DFT results

r2SCAN run on intermetallic GdZrAu2Ga2 (P-6m2) finished: rigidity modulus = 57 GPa, E-modulus = 146 GPa
r2SCAN+U+rVV10 run on Mn4PBr5 (C2/m) finished: volume per atom = 23.8 Å³ per atom
HSE06 run on manganese iodide (MnI2) (P-3m1) finished: calculated band-gap energy = 3.78 eV; vs experiment: MnI2 (P-3m1): band gap 4.4 eV (film, 1 layer, scanning tunnelling microscopy and spectroscopy)
a test of r2SCAN's magnetic order (no splitting calculated) run on Ag3F4 (P21/c) finished: average altermagnetic spin splitting (HSE06) = 0.000 eV